Simulation summary

Compound & Space group & Case & Theory & Remark & Result & expt. \\
\hline
In3Ga2As5(010) surface & Cm & t_film = 6.4 Å & PBE & - & conduction band minimum below the vacuum level 4.5 eV & - \\
TiIrSi2 & Pmc21 & - & MACE-MPA-0 (machine-learned potential) & - & average volume per atom 14 Å3/atom & - \\
HfZrS4(010) surface & P21/m & t_film = 7.5 Å & PBEsol & - & specific surface energy 0.9 J/m^2 & - \\
AgNiIn(100) surface & I4mm & t_film = 4.7 Å & r2SCAN & - & specific surface energy 1.3 J/m^2 & - \\
HfTiC2 & P4/mmm & - & PBEsol & - & lattice parameter a 3.164 Å; lattice parameter c 4.459 Å & - \\
FeSi-type ruthenium monosilicide & - & Mn_{Ru} center, 1/16 substitution & PBE & - & lattice parameter a 4.723 Å; average distance from the impurity site to the 13 nearest atoms 2.669 Å; relative change in volume per atom -0.820 % & - \\
TaNbP2O10 & P4mm & V_{O}× center (site 3 of 4), 28-atom supercell & PBE & doubtful & maximum spin magnetic moment on a single atom 0.333 μB & - \\
Pb2SnS3(010) surface & P21/m & t_film = 4.2 Å & TPSS & - & conduction band minimum below the vacuum level 3.1 eV & - \\
4H-copper(0001) surface & - & t_film = 10.4 Å & PBEsol+D3(BJ) & doubtful: the k-mesh, or the interpolation on it, may be too coarse & specific surface energy 2.7 J/m^2 & Cu (Fm-3m): mean surface energy 1.65 J/m² \\
Sc2GaAlO6 & R3 & Al_{i}× center, 40-atom supercell & PBE & - & calculated widest gap in the density of states around E_F 2.507 eV; calculated ε(lowest unoccupied) − ε(highest occupied) 0.000 eV & - \\
MoW3S8 & Imm2 & - & optB88-vdW & - & calculated widest gap in the density of states around E_F 0.844 eV; calculated ε(lowest unoccupied) − ε(highest occupied) 0.844 eV & Mo0.25W0.75S2 (alloy, P63/mmc): optical gap 1.9 eV (1 layer, reflectance contrast at room temperature) \\
Ti2AlGaO6 & R3 & - & PBEsol & - & electronic density of states near the Fermi level (within about 0.4 eV) 0.507 states/eV per atom; spin polarization ratio near the Fermi energy 92.74 %; maximum spin magnetic moment on a single atom 0.669 μB; E_mix (ref. AlGa3O6 and Ti3AlO6, both R3) 88.11 meV per atom & - \\
In6GaSb7 & R3m & In_{Sb}× center (site 5 of 7), pure-element reservoirs, 42-atom supercell & PBE & - & ΔE_f 1.3 eV & - \\
ZrTiN2 & R-3m & - & RPBE & - & electronic density of states near the Fermi level (within about 0.4 eV) 0.386 states/eV per atom & - \\
Ni3Sn4(001) surface & C2/m & t_film = 9.9 Å & LDA & - & vacuum work function 4.6 eV & - \\
Nb2MoN3 & Cmcm & - & LDA & - & calculated bandgap energy 0.0 eV & - \\